DFT results

| formula | symmetry | case | method | theoretical minimum direct energy gap [eV] | expt. |
|---|---|---|---|---|---|
| MgSnN2 (magnesium tin nitride) | I-42d | (110)-oriented surface, 8.5 Å slab | LDA | 0.716 | bulk MgSnN2 (alloy, Fm-3m): band gap 2.3 eV |
| ilmenite-type calcium stannate (10-11) | - | 9.1 Å slab | HSE06 | 3.819 | - |